Task: estimate the BLYP result for the V-Pt compound VPt [No. 221].
Answer: V/N 16.1 Å3/atom
Experimentally, VPt (P4/mmm) has a volume of 14.08 Å³/atom (diffraction).

Q: What does rSCAN give for the Mg-Sc-Cu compound MgScCu₂ [No. 225]?
A: The formation enthalpy is -0.20 eV/atom.

Q: What does MS-B86bl give for SnSi₂ (tin silicide) [No. 74] (-2.25% biaxial strain in the (001) plane)?
A: The calculated energy gap is 0.00 eV.

Q: What does hybrid DFT (HSE06) give for the Li-Mo-Os-Al compound LiMoOsAl [No. 216]?
A: The calculated energy gap is 0.00 eV.

Q: What does r²SCANh give for indium(II) oxide [No. 139] (+2% biaxial strain in the (001) plane)?
A: The calculated E_g (direct) is 1.324 eV.

Q: What does Hartree-Fock give for CsNdS₂ (cesium neodymium sulfide) [No. 194]?
A: The net magnetization is 0.75 μB per atom.

Q: What does DFT (LDA) give for CaRhP (calcium rhodium phosphide) [No. 194]?
A: The formation enthalpy is -1.02 eV/atom.

Task: estimate the DFT (r2SCAN) result for LuScB2O6 [R-3] (-1% uniaxial strain along [0001]).
Answer: softest optical mode frequency at q = 0 (negative if unstable) 133.3 1/cm